Calculated properties

PET-OMat-S (machine-learned potential) gives C11b FeAl2 an atomic volume of 12.8 Å³/atom.
r2SCAN meta-GGA predicts that the (010) surface of YSc2N3 (yttrium scandium nitride) (space group No. 12) (9.9 Å slab) has an ionization potential (IP) of 2.98 eV.
HSEsol gives the (11-20) surface of SnPbSTe (space group No. 160) (11.0 Å slab) an ionization potential (IP) of 4.84 eV.
DFT (PBEsol) predicts that the (11-20) surface of rhombohedral GeTe (10.4 Å slab) has an ionization potential (IP) of 4.78 eV.
PET-OMat-S (machine-learned potential) gives zirconium incorporated on the hafnium sublattice (site 2 of 2) in Hf2TiNbN4 (hafnium titanium niobium nitride) (space group No. 10) (substitution level 1/8) a substitution energy E_sub of 0.16 eV.
DFT (PBE) predicts that Zr3Si3N8 (space group No. 5) has a mean separation ⟨d⟩ between silicon and its 4 closest neighbors of 1.787 angstrom.
vdW-DF-C09 gives gallium incorporated on the silicon sublattice in ZnSiO3 (space group No. 155) (substitution level 1/8) (remark: doubtful) a total spin moment per cell of 0.007 μ_B and a highest spin moment of any atom of 0.001 μ_B.
r²SCAN+SOC gives antimony incorporated on the silicon sublattice (site 1 of 4) in Sn2Si4C5Ge (space group No. 8) (substitution level 1/12) (remark: doubtful: it includes the strain energy of another functional's geometry) a substitution energy E_sub of 3.48 eV.
DFT (PBE) predicts that ZrSnSi2O8 (space group Cm) has a CBM effective mass of 1.06 m_0.
r²SCAN+D3(BJ)-ATM predicts that the (010) surface of Si4CGe3 (space group No. 8) (9.2 Å slab) has a calculated energy gap of 0.00 eV.
DFT (PBEsol) gives the (010) surface of Th2SiGe (space group No. 26) (17.6 Å slab) a γ_surf of 1.57 J/m^2.
r²SCAN+rVV10 predicts that nitrogen incorporated on the sulfur sublattice (next to 3 Ta) in TaNbS4 (tantalum niobium sulfide) (space group No. 187) (substitution level 1/16) (remark: doubtful) has a DOS near E_F (about ±0.4 eV) of 0.625 states/eV per atom.
LDA+U gives SrPbHfTiO6 (space group I-4) an atomic volume of 12.5 Å³/atom.
PBE+D4 gives a two-dimensional crystal of InSe (indium selenide) (space group No. 160) (3 layers thick) an electron affinity χ of 4.80 eV. Measurements on InSe (layered, R3m) find an electron affinity of 4.45 eV (few layers).
r²SCAN+rVV10 gives bromine incorporated on the tellurium sublattice (site 1 of 4) in BiSbSeTe2 (space group No. 8) (substitution level 1/12) (remark: doubtful: it includes the strain energy of another functional's geometry) a substitution energy E_sub of -0.26 eV.
DFT-LDA gives a (100)-oriented film of Ru-Ni compound RuNi (approximately 8 Å thick, {111} in cubic notation, with copper replacing the outermost nickel) an average nearest-neighbor distance ⟨d_NN⟩ of 2.499 angstrom, a distance between the outermost atomic planes of 6.418 angstrom and a nearest-neighbor distance between a substituted site and the rest of the film of 2.528 angstrom.